1. monoclinic MgCd3S3Se in Cm, (010)-oriented surface, 8.3 Å thick layer: DFT (r2SCAN) theoretical minimum direct band gap 2.404 eV
2. stannite-type Cu2CdSnTe4, Pb-on-Cd substitution, substitution level 1/4: r²SCAN+rVV10 theoretical largest spacing between adjacent energy levels near the Fermi level 0.286 eV, theoretical gap between the highest occupied and lowest unoccupied levels 0.000 eV
3. monoclinic lanthanum(III) phosphate: hybrid DFT (HSE06) lattice parameter along the a axis 6.497 Å, b lattice parameter 7.103 Å, c 8.274 Å, angle β between the conventional lattice vectors a and c 126.0 deg; vs observed: a = 6.839, b = 7.075, c = 6.508 Å (monazite, P21/n setting, powder XRD, on the paper's own axes)
4. wurtzite-derived Zn2PN3, As-on-N substitution (next to 1 P), substitution level 1/18: PET-OMat-S (machine-learned potential) substitution energy E_sub 3.15 eV
5. trigonal Ac2PH2Br in P-3m1, neutral P monovacancy, supercell size: 24 atoms, reference: pure elements: hybrid DFT (HSE06) (remark: doubtful: it includes the strain energy of another functional's geometry) formation energy 4.44 eV
6. orthorhombic CuInSnSe4 in Imma: PET-OMAD-S (machine-learned potential) E_form -0.37 eV/atom
7. BaCoTaO5 in C2/c, (010) surface, 9.5 Å film: DFT (r2SCAN) electron affinity (EA) 4.42 eV
8. orthorhombic SrSn4 in Cmcm, (110)-oriented surface, 18.3 Å thick layer: DFT (r2SCAN) ⟨dNN⟩ 3.102 Å, separation of the film's two opposite outermost atomic planes 16.53 Å, minimum interatomic distance 2.869 Å
9. tetragonal MoPd9Ag2 in P4/mmm: BLYP N(E) within ~0.4 eV of EF 1.000 states/eV per atom
10. PbSnSSe in R-3m, (10-10) surface, 4.8 Å film: hybrid DFT (HSE06) (remark: doubtful: a label or description may not fit the structure that was computed) theoretical energy gap 1.18 eV
11. orthorhombic Pt5Ni in Cmmm, (010)-oriented surface, 11.6 Å thick layer: DFT (r2SCAN) (remark: doubtful) electron work function 5.60 eV
12. Ba2LaRuO6 in R-3, V substituting for Ru, 1 in 4: DFT (PBEsol) (remark: not the ground state) substitution energy E_sub -4.61 eV